Calculated properties

Calculations on MgZnHf2O6 [R3] with GW (G0W0@PBEsol) yield a calculated bandgap of 6.0 eV.
With LDA+U, we obtain for HfTiV2O8 [Pm, No. 6] a highest spin moment of any atom of 1.049 Bohr magnetons.
With GGA-PBE, we obtain for α-WSi2 a mean atomic volume of 14 Å3/atom. In experiments on WSi2 (I4/mmm), the volume is 13.48 Å³/atom (diffraction).
With GGA-PBEsol, we obtain for an ultrathin sheet of TiPtSe2Te2 (remark: doubtful) a valence band maximum below the vacuum level of 4.7 eV.
With GGA-PBE, we obtain for Ba2MnO3 [C2/c, No. 15] (remark: not the ground state) a VRH shear modulus G of 30.58 GPa, a VRH-averaged elastic modulus E of 79.99 GPa, a highest spin moment of any atom of 3.676 Bohr magnetons, a Poisson's ratio νH in the Hill approximation of 0.308, a longitudinal wave speed cL in a polycrystal of 4.376 km/s and a polycrystalline transverse sound velocity of 2.307 km/s.
Calculations on the Na4H3F (110) surface [P4/mmm, No. 123] (4.7 Å thick layer) with GGA-PBEsol yield a calculated bandgap of 3.2 eV.
With HSE06@PBE, we obtain for the zinc-blende HfC (110) surface (7.1 Å thick layer) a valence band maximum below the vacuum level of 3.7 eV.
Calculations on the point defect Br_Se (site 2 of 3) in Nb2W2S5Se3 [P3m1, No. 156] (1 of 9 replaced) with PET-OMAD-S (machine-learned potential) (remark: doubtful: it includes the strain energy of another functional's geometry) yield a ΔE_sub of -0.5 eV.
With GGA-PBE, we obtain for the (100) surface of Ga5AsSb4 [Imm2] (4.3 Å film) an average distance from each atom to its closest neighbor of 2.568 Å, a film thickness measured between the outermost atomic centers of 2.966 Å and a separation of the closest pair of atoms of 2.446 Å.
Calculations on the L12 MnPt3 (111) surface (4.4 Å thick layer) with GGA-PBE yield a net magnetization of 1.1 μB/atom.
Calculations on Zr2SnGeO8 [Immm, No. 71] with SevenNet-l3i5 (machine-learned potential) yield a VRH shear modulus G of 86.51 GPa, a VRH-averaged elastic modulus E of 225.4 GPa, a Γ-point frequency of the computational cell's topmost phonon branch of 739.2 cm^-1, a Poisson's ratio νH in the Hill approximation of 0.303, a longitudinal wave speed cL in a polycrystal of 7.350 km/s and a polycrystalline transverse sound velocity of 3.908 km/s.
Calculations on Au2InSn [Pmn21, No. 31] with GGA-PBE yield a density of states N(E) averaged over approximately EF ± 0.2 eV of 0.370 states/eV per atom.
With GGA-PBEsol, we obtain for MgCd2ZnTe4 [I-4, No. 82] a mean atomic volume of 32 Å3/atom.
Calculations on HfZr2TiN4 [P4/mmm, No. 123] with LDA (VWN) yield a density of states N(E) averaged over approximately EF ± 0.4 eV of 0.394 states/eV per atom.
Calculations on an ultrathin sheet of PbBr2 [P63mc, No. 186] (N = 4 layers) with HSE06@PBE (remark: doubtful) yield an electron affinity χ of 4.0 eV.
Calculations on the Na4SbVAs4 (010) surface [I222, No. 23] (14.0 Å thick layer) with GGA-PBE yield an average distance from each atom to its closest neighbor of 2.643 Å, a film thickness measured between the outermost atomic centers of 14.20 Å and a separation of the closest pair of atoms of 2.301 Å.
Calculations on the CoCu (11-20) surface [P-6m2, No. 187] (12.3 Å thick layer) with GGA-PBE yield a density of states N(E) averaged over approximately EF ± 0.2 eV of 1.044 states/eV per atom, a spin polarization P close to the Fermi level of -65.15 % and a highest spin moment of any atom of 1.812 Bohr magnetons.
Calculations on an ultrathin sheet of 1T-PtSe2 (N = 2 layers) with DFT-LDA yield a calculated bandgap of 0.2 eV. Experimentally, PtSe2 (1T, P-3m1) has an optical gap of 0.75 eV (few layers, 2 layers, 300 K, spectroscopic ellipsometry).
Calculations on the (111) surface of diamond cubic Si [Fd-3m] (12.6 Å film, hydrogen-capped) with HSE yield a valence band maximum below the vacuum level of 5.2 eV.
Calculations on ordered Zr0.25Ti0.75N [Cmmm, No. 65] with revPBE yield a formation energy from the elements of -1.8 eV atom⁻¹.
Calculations on the B20 RhSi (001) surface [P213, No. 198] (9.4 Å thick layer) with GGA-PBEsol yield a workfunction of 4.6 eV.
With GGA-PBE, we obtain for TiCo6Si6 [P6/mmm] a formation energy from the elements of -0.5 eV atom⁻¹.
With PBE+D3(BJ), we obtain for the neutral point defect V_Se (site 1 of 4) in NbW3S4Se4 [Pm, No. 6] (supercell of 24 atoms) a mean outward relaxation of the nearest neighbours around the defect of -0.068 Å and a maximum atomic displacement in the host lattice of 0.104 Å.
Calculations on the InBP2 (11-20) surface [R3m, No. 160] (9.1 Å thick layer) with DFT-LDA (remark: doubtful: it includes the strain energy of another functional's geometry) yield a surface formation energy of 0.3 J m⁻².